| formula | symmetry | case | method | remark | result | experiment |
|---|---|---|---|---|---|---|
| Ti3RhZn2 | P4mm | - | r2SCAN | - | density of electronic states g(E) within roughly 0.2 eV on either side of the Fermi level 0.593 states/eV per atom; Hill shear modulus 59.86 GPa; aggregate Young's modulus Y (VRH) 157.2 GPa; elastic stiffness c11 179.6 GPa; elastic stiffness c12 130.8 GPa; elastic stiffness c13 120.6 GPa | - |
| titanium orthosilicate | I-4 | - | GW (G0W0@HSE06) | - | calculated energy band gap 7.70 eV | - |
| AlGaSTe2 | Cc | - | r2SCAN | - | conduction-band effective mass 0.37 mₑ | - |
| Ga2SbSe | P4/mmm | - | LDA | - | ΔE_f -0.22 eV per atom | - |
| HfZrS3Te | Cm | -1.5% biaxial strain in the (100) plane | HSE06+D3(BJ) | - | cell volume per atom 22.9 Å3/atom | - |
| NaCaAsO4 | I-4 | - | PBEsol | - | Hill shear modulus 11.10 GPa; aggregate Young's modulus Y (VRH) 30.33 GPa; elastic stiffness c11 63.50 GPa; elastic stiffness c12 34.85 GPa; elastic stiffness c13 30.16 GPa | - |
| Pd3Si2 | R-3m | -1.2% biaxial strain in the (0001) plane | PBEsol | - | density of electronic states g(E) within roughly 0.2 eV on either side of the Fermi level 0.465 states/eV per atom; average in-plane normal stress (+ tensile, − compressive) -3.477 GPa | - |
| MoW3O12 | Pm | +1.6% biaxial strain in the (001) plane | PET-MAD-S 1.6 (machine-learned potential) | - | E_strained − E_unstrained 5.518 meV/atom; average in-plane normal stress (+ tensile, − compressive) 3.952 GPa | - |
| magnesium boron nitride | P4/mmm | - | LDA | - | ΔE_f -1.22 eV per atom | - |
| Be2CdPbSe4 | I-4 | - | HISS | - | cell volume per atom 23.6 Å3/atom | - |
| Tl3TeBr | C2/m | -1.5% biaxial strain in the (100) plane | HSEsol | - | calculated energy band gap 0.89 eV | - |
| YNbO4 | C2/m | - | HSE12 | - | calculated smallest direct gap 5.931 eV | YNbO4 (monoclinic fergusonite, C2/c): band gap 4.55 eV (powder, UV-vis diffuse reflectance) |
| NbHfTaC3 | Imm2 | - | PBEsol | - | lowest optical-branch frequency at the BZ center (negative for an imaginary mode) 141.4 cm⁻¹; total EPC strength λ 0.582; average distance an electron travels between collisions at room temperature 5.793 nm | - |
| Cd4SSeTe2 | R3m | -0.5% biaxial strain in the (0001) plane | LDA | doubtful: the gap is so narrow that the bands may be crossed or inverted | calculated smallest direct gap 0.031 eV | - |
| NbIrNiAl | F-43m | - | LDA | - | ΔE_f -0.53 eV per atom | - |
| GdCuMnGe2 | I-4m2 | -3.6% biaxial strain in the (100) plane | LDA | - | net spin moment 1.95 μ_B/atom | - |
| Ga2Al2Te5S | Cm | - | r2SCAN+D3(BJ) | - | calculated energy band gap 0.96 eV | - |
| Ti2Ta5Nb | I4/mmm | - | PBEsol | - | ρ(300 K) 35.3 μΩ·cm | - |
| face-centered cubic palladium | - | +0.8% biaxial strain in the (110) plane | mBEEF | - | density of electronic states g(E) within roughly 0.2 eV on either side of the Fermi level 2.040 states/eV per atom; average Fermi velocity 3.024 10⁵ m/s; free-carrier plasma energy averaged over all directions 7.420 eV; ρ_0λ averaged over transport directions 4.530 10⁻¹⁶ Ω m²; E_strained − E_unstrained 0.925 meV/atom; average in-plane normal stress (+ tensile, − compressive) 1.398 GPa | unstrained Pd (Fm-3m): plasma energy 6.5 eV (crystalline, Drude fit) |
| Mg3Zn4S7 | R3m | - | PBEsol | - | cell volume per atom 20.6 Å3/atom | - |
| Sc2SbS | R-3m | - | PBEsol | - | ΔE_f -1.46 eV per atom | - |
| scandium phosphide | P63/mmc | - | PBEsol | - | phonon-limited basal-plane resistivity at room temperature 16.61 μΩ·cm; 300 K lattice-scattering resistivity along c 24.28 μΩ·cm; total EPC strength λ 0.135; average distance an electron travels between collisions at room temperature 21.67 nm | - |
| Cd6SeTe5 | R3 | - | PBEsol | - | m_h* (harmonic average over directions) 0.164 mₑ; Hill shear modulus 13.84 GPa; aggregate Young's modulus Y (VRH) 37.44 GPa; elastic stiffness c11 61.84 GPa; elastic stiffness c12 35.28 GPa | - |
| LiNbFeSn | F-43m | - | HSE06 | - | lattice constant a 6.076 Å; D_calc 8.124 g/cm³; average distance from each atom to its closest neighbor 2.631 Å; Fe–neighbour distance averaged over the 8 closest atoms 2.631 Å | - |